{"compound": "pyrochlore bismuth pyrostannate", "system": "+2% biaxial strain parallel to (110)", "method": "HLE16", "remark": "doubtful", "hole eff. mass (directional harmonic avg.) [m_e]": 4.337}
{"compound": "SrSiF6 (strontium fluorosilicate)", "space_group": "R-3", "method": "LDA", "remark": "doubtful", "hole eff. mass (directional harmonic avg.) [m_e]": 7.285}
{"compound": "N3Cl (chlorine azide)", "space_group": "Cmc2_1", "method": "rev-vdW-DF2", "remark": "doubtful", "hole eff. mass (directional harmonic avg.) [m_e]": 6.143}
{"compound": "SrTaNO2", "space_group": "Ima2", "method": "vdW-DF2", "hole eff. mass (directional harmonic avg.) [m_e]": 0.485}
{"compound": "AgCNSe", "space_group": "Pnnm", "method": "PBEsol", "hole eff. mass (directional harmonic avg.) [m_e]": 0.593, "median optical transition energy E_med [eV]": 5.514}
{"compound": "KTlO", "space_group": "C2/m", "system": "+1.6% strain along the [100] axis, no transverse cell relaxation", "method": "PBEsol", "hole eff. mass (directional harmonic avg.) [m_e]": 1.540}
{"compound": "Sb2S7", "space_group": "P-1", "method": "rev-vdW-DF2", "remark": "doubtful", "hole eff. mass (directional harmonic avg.) [m_e]": 1.419}
{"compound": "Mg4ZnSeTe4", "space_group": "I-4m2", "method": "vdW-DF2", "hole eff. mass (directional harmonic avg.) [m_e]": 0.402}
{"compound": "beta-cesium lead tribromide", "system": "under uniaxial strain of -2% in the [001] direction", "method": "TASK", "hole eff. mass (directional harmonic avg.) [m_e]": 0.259, "measured": "unstrained CsPbBr3 (Pnma): hole mass = 0.24 m_e (single crystal, angle-resolved photoelectron spectroscopy)"}
{"compound": "Li2GeTe3", "space_group": "Cm", "system": "ordered variant in Cm", "method": "WC", "hole eff. mass (directional harmonic avg.) [m_e]": 0.724}
{"compound": "BaSr2ZnTe4", "space_group": "P2/m", "method": "r²SCAN", "hole eff. mass (directional harmonic avg.) [m_e]": 0.358}
{"compound": "C6H4Br2O2S", "space_group": "Pc", "method": "PBEsol+D3(BJ)", "remark": "doubtful", "hole eff. mass (directional harmonic avg.) [m_e]": 6.161}
{"compound": "C10H14O4Pt", "space_group": "P-1", "method": "HLE17", "remark": "doubtful", "hole eff. mass (directional harmonic avg.) [m_e]": 3.056}
{"compound": "gamma-GaSe", "space_group": "R3m", "system": "+1.5% uniaxial strain along [11-20]", "method": "r2SCAN+D3(BJ)", "hole eff. mass (directional harmonic avg.) [m_e]": 0.302, "strain energy [meV per atom]": 1.533, "uniaxial stress (+ tensile, − compressive) [GPa]": 1.383, "measured": "GaSe (phase not stated): hole mass = 0.5 m_e (density-of-states, approximate value, p-type, Hall constant)"}
{"compound": "C9H5N", "space_group": "P-1", "system": "-0.75% biaxial strain in the (001) plane", "method": "rVV10", "hole eff. mass (directional harmonic avg.) [m_e]": 3.333, "strain energy [meV per atom]": 0.076, "average of the two in-plane principal stresses (tension taken as positive) [GPa]": -0.162}
{"compound": "CsAlS2", "space_group": "C2/c", "system": "-0.75% uniaxial strain along [010]", "method": "GLLB-SC", "hole eff. mass (directional harmonic avg.) [m_e]": 2.390}
{"compound": "BeAs2", "space_group": "C2/c", "system": "+1.6% biaxial strain parallel to (001)", "method": "PBEsol", "remark": "doubtful: the gap is so narrow that the bands may be inverted", "hole eff. mass (directional harmonic avg.) [m_e]": 0.133}
{"compound": "Sc4Sb2Se9", "space_group": "Cm", "method": "MS-PBEl", "hole eff. mass (directional harmonic avg.) [m_e]": 0.944}
{"compound": "NaIrS2", "space_group": "P-3m1", "method": "r²SCAN", "hole eff. mass (directional harmonic avg.) [m_e]": 0.914, "GH [GPa]": 44.67, "E_Hill [GPa]": 113.1, "C11 [GPa]": 187.4, "C12 [GPa]": 62.42}
{"compound": "CS14", "space_group": "R-3m", "method": "optB88-vdW", "hole eff. mass (directional harmonic avg.) [m_e]": 3.103}
{"compound": "Ca3Ga3Sn2VO14", "space_group": "P321", "method": "r²SCAN", "remark": "doubtful", "hole eff. mass (directional harmonic avg.) [m_e]": 1.493}
{"compound": "YAgSe2", "space_group": "C2/m", "method": "PBEsol", "hole eff. mass (directional harmonic avg.) [m_e]": 0.323, "GH [GPa]": 19.89, "E_Hill [GPa]": 52.33, "Poisson's ratio (Hill)": 0.316, "polycrystalline longitudinal elastic wave velocity vl [km/s]": 3.527}
{"compound": "Ba2Sr2Se3Te", "space_group": "I4/mmm", "system": "at p = 8 GPa", "method": "HSE06", "remark": "doubtful", "hole eff. mass (directional harmonic avg.) [m_e]": 0.370}
{"compound": "YOI (yttrium oxyiodide)", "space_group": "R-3m", "system": "-1.2% biaxial strain parallel to (0001)", "method": "rev-vdW-DF2", "hole eff. mass (directional harmonic avg.) [m_e]": 0.645, "strain energy [meV per atom]": 3.244, "average of the two in-plane principal stresses (tension taken as positive) [GPa]": -1.823}